{"compound": "WInO₄", "space_group": "Cmmm", "method": "TPSS", "formation energy per atom [eV per atom]": -1.77}
{"compound": "Ti2ZnSn", "space_group": "I4/mmm", "method": "HSE06", "lowest zone-centre optic mode frequency (negative when imaginary) [cm^-1]": 155.8}
{"compound": "CsKBiF₆", "space_group": "P3m1", "method": "MS-PBEl", "volume [Å3/atom]": 20.8}
{"compound": "Mo₃PtS₇Te", "space_group": "P3m1", "method": "HSE06+D3(BJ)", "formation energy per atom [eV per atom]": -0.62}
{"compound": "A15 Ti₃Au", "method": "PBEsol", "volume [Å3/atom]": 16.0, "experiment": "volume = 16.54 Å³/atom (diffraction)"}
{"compound": "RbK₄AuSb₂", "space_group": "R3̄m", "method": "PBEsol+D4+SOC", "average electron effective mass [m_e]": 0.21}
{"compound": "cesium tantalate (CsTaO₃)", "space_group": "R3̄", "method": "PBEsol", "Voigt–Reuss–Hill shear modulus [GPa]": 29.98, "VRH Young's modulus [GPa]": 76.03, "stiffness matrix element C11 [GPa]": 183.9, "stiffness matrix element C12 [GPa]": 91.47, "stiffness matrix element C13 [GPa]": 24.93}
{"compound": "bct silicon", "space_group": "I4/mmm", "system": "at 6 GPa", "method": "r²SCAN0", "calculated energy gap [eV]": 1.26, "experiment": "Si (cubic, Fd-3m) at ambient pressure: band gap = 1.12 eV (298 K)"}